At the DFT (PBEsol) level, a substitutional Sb impurity at the Cd site (SbCd) (site 2 of 2) in ordered Cd₀.₇₅Hg₀.₂₅Te [I-42m] (sublattice concentration 1/15) (remark: doubtful) shows a substitutional energy of 2.1 eV.
According to DFT (r2SCAN), Sr₅Ta₄O₁₅ [P-3m1] has a conduction-band effective mass of 0.80 mₑ.
According to PET-OMat-S (machine-learned potential), a neutral In monovacancy (VIn) in In₄NPAs₂ [P-42m] (vs. pure elements, 32 atoms/cell) has a ΔEf of 2.8 eV.
According to DFT (r2SCAN), the (010) surface of Rb4Hg2O [C2/m] (8.5 Å film) (remark: doubtful: the cells may differ in a second way, such as a distortion that only some of them made, so their differences needn't come from the stated change) has a γ_surf of 0.2 J/m2.
According to HSE06+D3, a 2D slab of ScSiTe₃ [P-31m] (2 ML) has a conduction band minimum below the vacuum level of 4.5 eV.
At the DFT (LDA) level, neutral antisite Al on the Ti sublattice (AlTi) in TiAl₃N₄ [I4/mmm] (40-atom simulation cell) shows a density of states within about 0.4 eV of the Fermi energy of 0.238 states/eV per atom.
At the TASK level, the (100) surface of Li2SrSnSe4 [I-42m] (10.5 Å film) shows a conduction band minimum below the vacuum level of 3.8 eV.
At the r2SCAN+rVV10 level, the (010) surface of TaNiP [Pnma] (d_slab = 7.1 Å) shows an E_vac − EF of 4.6 eV.
At the hybrid DFT (HSE06) level, the (100) surface of GaAl₂N₃ [C2/m] (d_slab = 18.5 Å) shows a nearest-neighbor distance averaged over all atoms of 2.022 Å, a slab thickness d between the centres of the outermost atoms of 16.39 Å and a minimum atomic pair distance r_min of 1.977 Å.
At the HISS level, the (100) surface of Zr₃Nb₂N₅ [C2/m] (d_slab = 18.4 Å) shows a computed band-gap energy of 0.0 eV.
According to SevenNet-0+D3(BJ) (machine-learned potential), a neutral Al vacancy in GaAlBN3 [P21] (36-atom cell, from the pure elements) has a ΔEf of 7.5 eV.
At the r2SCAN+D3(BJ) level, the (11-20) surface of AgIn3 [P-6m2] (9.7 Å film) (remark: doubtful: the cells may differ in a second way, such as a distortion that only some of them made, so their differences needn't come from the stated change) shows a γ_surf of 0.5 J/m2.
According to hybrid DFT (HSE06), Nb₄GaC₃ [P6₃/mmc] has a density of states within about 0.4 eV of the Fermi energy of 0.249 states/eV per atom, a Voigt–Reuss–Hill shear modulus of 158.9 GPa, an isotropic Young's modulus in the Voigt–Reuss–Hill (VRH) scheme of 390.8 GPa, a C11 of 465.7 GPa, a C12 of 141.0 GPa and a C13 of 148.9 GPa.
According to DFT (r2SCAN), a neutral Sb monovacancy (VSb) in Ni₉Zn₂Sb [P4/mmm] (vs. pure elements, 48 atoms/cell) has a ΔEf of 2.5 eV.
At the DFT (r2SCAN) level, the (11-20) surface of GaBP2 [P3m1] (5.2 Å film) shows an ionisation energy of 5.4 eV.
At the vdW-DF-cx level, Au₆In₅Bi [R32] (remark: doubtful: it includes the strain energy of another functional's geometry) shows a ΔHf of -0.2 eV per atom.
At the DFT (PBEsol) level, ordered SnCd₀.₂₅Hg₀.₇₅S₂ [P-3m1] (remark: doubtful: the cell and its end members may not have kept one structure) shows a SnHgS₂–SnCdS₂ mixing energy (P-3m1 endmembers as reference) of 63.22 meV/atom.
Measurements on BaAl2Te4 (P4/nbm) find a volume of 34.77 Å³/atom (diffraction). At the hybrid DFT (HSE06) level, BaAl2Te4 [P4/nbm] shows a cell volume per atom of 36 Å³/atom.
According to hybrid DFT (HSE06), a slab cut parallel to the (010) plane of HgGa₂Se₂ (film thickness ca. 9 Å, Miller–Bravais indices {11-20} in the hexagonal parent, S substitution at the outermost Se positions) has an ionisation energy of 5.3 eV.
At the DFT (LDA) level, a substitutional Sb impurity at the Te site (SbTe) in LaYO₂Te [I4mm] (sublattice concentration 1/5) (remark: doubtful) shows a M_tot per cell of 0.001 μ_B.
At the DFT (LDA) level, SrAuAg [P-6m2] shows a Debye temperature from elastic wave velocities of 185.8 K.
At the DFT (r2SCAN) level, La₂Sb [Pnma] shows a density of states within about 0.4 eV of the Fermi energy of 1.032 states/eV per atom.
According to EV93, the (100) surface of Pb4SnSSe4 [I4/m] (4.8 Å film) has a conduction band minimum below the vacuum level of 3.6 eV.
At the HSEsol level, a substitutional Zn impurity at the vanadium site (Zn_V) in D022 vanadium trialuminide (sublattice concentration 1/9) shows a density of states within about 0.4 eV of the Fermi energy of 0.172 states/eV per atom.
At the rVV10 level, P2WO8 [P-3m1] shows a conduction-band effective mass of 0.66 mₑ.
According to DFT (r2SCAN), CaAg₂S₂ [P-3m1] has a lattice parameter along the a axis of 4.175 Å and a lattice parameter c of 6.863 Å.
According to evGW0@r2SCAN, Pt substituting for Cu in Mg2CuGaS4 [I-42m] (1 in 5) has a computed E_LUMO − E_HOMO of 1.701 eV.
At the DFT (PBEsol) level, neutral antisite Ti on the Zn sublattice (TiZn) (site 5 of 5) in TiAg₃Zn₁₂ [P4/mmm] (32-atom simulation cell) shows a density of states within about 0.4 eV of the Fermi energy of 0.398 states/eV per atom.
According to DFT (r2SCAN), the (101) surface of MgHf2Ir3 [P4/mmm] (12.0 Å film) has an E_vac − EF of 3.7 eV.
According to hybrid DFT (HSE06), a neutral Pb vacancy in PbOsO3 [I41/amd] (40-atom cell, from the pure elements) (remark: doubtful: it includes the strain energy of another functional's geometry) has a ΔEf of 0.8 eV.
According to DFT (LDA), the (010) surface of BiAsS₃ [Pnma] (d_slab = 3.8 Å) has a computed direct gap Eg,dir of 1.947 eV.
At the MACE-MPA-0 (machine-learned potential) level, Ag2Sn2SiGeSe8 [C2] shows a Debye temperature from elastic wave velocities of 98.70 K.